Computed values

MS0 predicts that a neutral vacancy on the In sublattice in a sheet of InNbO3 (30-atom cell) has a net spin magnetisation per cell of 1 μB.
TM predicts that an Al atom occupying a Ti lattice site in ilmenite NiO3Ti (1 in 8) (remark: not the ground state; doubtful: it includes the strain energy of another functional's geometry) has an energy of substitution of 1.94 eV.
DFT (PBEsol) gives Zr3Ti3GaSb2 in P-62m a calculated band gap of 0.00 eV.
MACE-MPA-0 (machine-learned potential) predicts that α-Na2O4U has a mean atomic volume of 14.6 Å3/atom. Experimentally, Na2O4U (Pccn) has a volume of 14.49 Å³/atom (diffraction).
hybrid DFT (HSE06) predicts that wurtsalt N2ZnZr has a calculated band gap of 3.25 eV.
AM05 predicts that a neutral Sn-on-Sb antisite defect in monoclinic As3Cd2SbSn2 in C2 (32-atom cell, from the pure elements) (remark: doubtful: it includes the strain energy of another functional's geometry) has a formation energy E_f of 0.65 eV.
vdW-DF2 gives triclinic AgF12Ta2 in P-1 a near-Fermi-level density of states (DOS, window half-width ≈ 0.4 eV) of 0.216 states/eV per atom.
DFT (r2SCAN) predicts that the hexagonal Cu4LaSc (10-10) surface in P6/mmm (11.0 Å film) has a workfunction of 4.04 eV.
DFT-LDA predicts that a neutral vacancy on the Al sublattice (5-fold site) in tetragonal Al3CuGa4La2 in P-4m2 (30-atom cell, from the pure elements) (remark: doubtful: it includes the strain energy of another functional's geometry) has a formation energy E_f of 0.52 eV.
HSE03 predicts that the (101) surface of V2MoAu in P4/nmm (9.0 Å film) has a near-Fermi-level density of states (DOS, window half-width ≈ 0.2 eV) of 0.766 states/eV per atom.
DFT (PBEsol) predicts that a Cd atom occupying an Ag lattice site in tetragonal AgAl4Ga3Sr2 in P-4m2 (1 in 4) has a near-Fermi-level density of states (DOS, window half-width ≈ 0.4 eV) of 0.258 states/eV per atom.
BEEF-vdW gives a Zn atom occupying an Ag lattice site in a sheet of Ag2Cl6Hf (1 in 8) an electron affinity (EA) of 4.56 eV.
DFT (r2SCAN) predicts that a Si atom occupying a Ga lattice site in orthorhombic GaNb6Ti in Amm2 (1 in 4) has an energy of substitution of -0.24 eV.
r²SCAN+rVV10 predicts that In substituting for Pb in CaPbF6 in Fm-3m (1 in 4) has an energy of substitution of 0.84 eV.
PBEsol+DMFT gives the monoclinic CoTe2 (100) surface in C2/m (9.6 Å film) a largest long-lived d-shell local moment in the paramagnetic state of 0.361 μB, an instantaneous d-shell moment (maximum over sites) of 1.407 μB and a quasiparticle mass renormalization of 1.552.
optPBE-vdW gives rhombohedral NiPd2Sc4Zn in R-3m a near-Fermi-level density of states (DOS, window half-width ≈ 0.2 eV) of 0.785 states/eV per atom.
r²SCAN+D3(BJ) gives a 2D slab of orthorhombic AlClO in Pca21 (2 layers) a reciprocal of the direction-averaged inverse hole effective mass of 1.390 m₀.
DFT (PBEsol) gives a Ba atom occupying a Sr lattice site (3-fold site) in hexagonal Bi3Sr5 in P63/mcm (1 in 20) a near-Fermi-level density of states (DOS, window half-width ≈ 0.4 eV) of 0.330 states/eV per atom.
hybrid DFT (HSE06) predicts that a neutral O vacancy (site 2 of 2) in Rh2MoO6 in P42/mnm (36-atom cell, from the pure elements) (remark: doubtful: it includes the strain energy of another functional's geometry) has a formation energy E_f of 3.12 eV.
DFT (PBEsol) predicts that orthorhombic Fe2Nb3V3 in Fmmm (remark: doubtful: the average over energy may be far from the value at the Fermi level itself, and can even change the other way) has a near-Fermi-level density of states (DOS, window half-width ≈ 0.4 eV) of 0.884 states/eV per atom.
DFT (PBEsol) predicts that the monoclinic NbNiPZr (010) surface in P21/m (8.9 Å film) has a calculated band gap of 0.00 eV.
hybrid DFT (HSE06) gives a F atom occupying an O lattice site (site 2 of 5) in X1-Gd2O5Si (1 in 20) (remark: doubtful) a net spin magnetisation per cell of 56.5 μB and a largest single-site spin moment (m_max) of 6.898 μB.
DFT (PBEsol) gives Ni substituting for Pt in fluorite-type PtSn2 in Fm-3m (1 in 8) an energy of substitution of 0.83 eV.
r²SCAN+D3(BJ)-ATM predicts that a Sn atom occupying a Si lattice site in wurtz-stannite Ag2CdS4Si (1 in 4) has an energy of substitution of 1.07 eV.